Crystal & Symmetry & System & experiment & Theory & Remark & Result \\
\hline
monoclinic indium gallium aluminum phosphide (InGa$_2$AlP$_4$) & No. 8 & - & - & PET-OMat-S (machine-learned potential) & - & formation energy from the elements -0.40 eV atom⁻¹ \\
δ1-MoN & - & uniaxial strain ∥ [1$\bar{1}$00]: -1% & - & DFT (LDA) & without LO-TO splitting & highest phonon wavenumber at q = 0 (without LO–TO splitting) 534 cm-1 \\
orthorhombic Sr$_2$ZnBi$_2$ intermetallic & No. 72 & uniaxial strain ∥ [001]: +1.2% & - & SevenNet-l3i5 (machine-learned potential) & - & mean atomic volume 35.0 Å³ per atom \\
trigonal WSi$_3$C$_4$ & No. 156 & - & - & DFT-PBEsol & - & density of states N(E) averaged over approximately E$_F$ ± 0.2 eV 0.299 states/eV per atom \\
indium bromide (InBr) & - & 2D form & - & DFT-PBEsol & - & m$_e$* 0.28 mₑ \\
TiMo6Al & Pm-3 & - & - & RPBE & - & mean atomic volume 16.0 Å³ per atom \\
orthorhombic CaPbPBr & No. 25 & - & - & DFT-r2SCAN & - & formation energy from the elements -0.96 eV atom⁻¹ \\
trigonal Mg$_2$Zn$_2$S$_3$Se & No. 156 & (10$\bar{1}$0) in-plane biaxial strain of +0.8% & - & BLYP+D3 & - & directionally averaged hole effective mass (harmonic mean) 0.613 mₑ; total energy per atom referenced to zero strain 0.925 meV atom⁻¹; mean in-plane stress (negative in compression) 0.891 GPa \\
cubic lithium copper arsenide (Li$_2$CuAs) & No. 225 & - & - & DFT-PBE & - & mean atomic volume 13.8 Å³ per atom \\
Be4I5Br3 & P1 & -1.5% biaxial strain in the (001) plane, other dimensions held & - & PBE+D3(BJ) & - & total energy per atom referenced to zero strain 1.223 meV atom⁻¹; mean in-plane stress (negative in compression) -0.377 GPa \\
B19 MoIr & Pmma & +1% uniaxial strain along [010] & unstrained MoIr (Pmma): volume = 14.64 Å³/atom (diffraction) & DFT-PBEsol & - & mean atomic volume 14.6 Å³ per atom \\
sulvanite-type Cu3TaSe4 & P-43m & - & - & DFT-r2SCAN & - & min. optical phonon freq. at Γ (imag. as negative) 74.66 cm-1; mean electronic dielectric constant ε$_∞$ 6.580; orientationally averaged refractive index in the long-wavelength limit 2.565; Δn (n$_e$ − n$_o$) 0.000 \\
Cs₂NaBiI₆ & Fm3̄m & +1.5% biaxial strain in the (111) plane & - & DFT-PBE & - & mean atomic volume 49.8 Å³ per atom \\
As2P5Cl3 & Cm & - & - & PBE+D3(BJ) & - & unit-cell parameter a 13.29 Å; unit-cell edge length b 3.382 Å; length of lattice vector c 10.23 Å; crystallographic density D$_x$ 3.093 g cm⁻³; average nearest-neighbour interatomic distance 2.381 Å; β (conventional cell) 106.2 degrees \\
ScAl2BN4 & P3m1 & - & - & DFT-PBE & - & m$_e$* 0.79 mₑ \\
cubic SrHfO3 & Pm-3m & at 12 GPa & - & DFT-PBE & - & bulk elastic modulus 212 GPa \\
SrLa & R-3m & - & - & PET-MAD-S 1.6 (machine-learned potential) & - & bulk elastic modulus 16 GPa \\
hexagonal magnesium zinc selenide (MgZnSe$_2$) & No. 186 & (0001) in-plane biaxial strain of +1.2% & - & PET-MAD-S 1.6 (machine-learned potential) & - & mean atomic volume 24.9 Å³ per atom \\
monoclinic lithium arsenide (Li$_2$As$_3$) & No. 12 & - & - & PBE+D3(BJ) & - & crystallographic density D$_x$ 3.712 g cm⁻³; average nearest-neighbour interatomic distance 2.442 Å; unit-cell parameter a 6.139 Å; unit-cell edge length b 16.04 Å; length of lattice vector c 4.736 Å; β (conventional cell) 113.7 degrees \\
Mn2Ti2Sb2O11 & C2/m & - & - & PBE+U & - & formation energy from the elements -2.33 eV atom⁻¹ \\
trigonal Fe$_2$Ni$_3$ intermetallic & No. 164 & (0001) in-plane biaxial strain of -4.5% & - & EAM (force field) & - & total energy per atom referenced to zero strain 63.25 meV atom⁻¹; mean in-plane stress (negative in compression) -22.93 GPa \\
C14 HfFe$_2$ & No. 194 & in the unit cell of TiFe$_2$ & - & DFT-PBE & - & average nearest-neighbour interatomic distance 2.513 Å; avg. NN distance at the Hf site (16 neighbors) 2.830 Å \\
trigonal TiSiC$_2$ & No. 156 & - & - & DFT-PBEsol & - & bulk elastic modulus 192 GPa \\
WTi3CN3 & P3m1 & +1.5% uniaxial strain along [11-20] & - & GFN1-xTB (tight binding) & - & mean atomic volume 9.8 Å³ per atom \\
HfNF & F-43m & - & - & DFT-PBEsol & - & formation energy from the elements -2.48 eV atom⁻¹ \\
monoclinic W$_3$MoTeSe$_7$ & No. 6 & +3% equibiaxial strain in (001), other strain components zero & - & PBE+D3(BJ) & - & average nearest-neighbour interatomic distance 2.576 Å; shortest Se–X distance (X in the first shell) 2.516 Å; largest Se–ligand distance in the first coordination shell 2.728 Å \\
trigonal indium gallium aluminum antimonide (InGaAlSb$_3$) & No. 156 & - & - & DFT-PBEsol & - & polycrystalline shear modulus in the Voigt-Reuss-Hill approximation 24.60 GPa; Young's modulus (Voigt–Reuss–Hill average) 63.10 GPa; single-crystal elastic constant C11 83.87 GPa; single-crystal elastic constant C12 34.78 GPa; single-crystal elastic constant C13 24.51 GPa; single-crystal elastic constant C33 99.61 GPa \\
monoclinic indium gallium nitride (InGa$_2$N$_3$) & No. 8 & +3% equibiaxial strain in (001), other strain components zero & - & DFT-PBEsol & - & calculated lowest direct bandgap 0.521 eV \\
MoWSe4 & P-3m1 & - & - & r²SCAN+D3(BJ) & - & mean atomic volume 20.5 Å³ per atom \\
hexagonal Sc$_2$CoSiN$_4$ & No. 187 & - & - & PW91 & doubtful: it includes the strain energy of another functional's geometry & formation energy from the elements -0.74 eV atom⁻¹ \\
rhombohedral Cd$_3$Zn$_2$S$_3$Se$_2$ & No. 160 & uniaxial strain ∥ [1$\bar{1}$00]: -1.5% & - & PET-OMAD-S (machine-learned potential) & - & mean atomic volume 23.6 Å³ per atom \\
rhombohedral Li$_4$Au$_2$AlPb intermetallic & No. 160 & - & - & PBEsol+D3(BJ) & - & density of states N(E) averaged over approximately E$_F$ ± 0.2 eV 0.290 states/eV per atom \\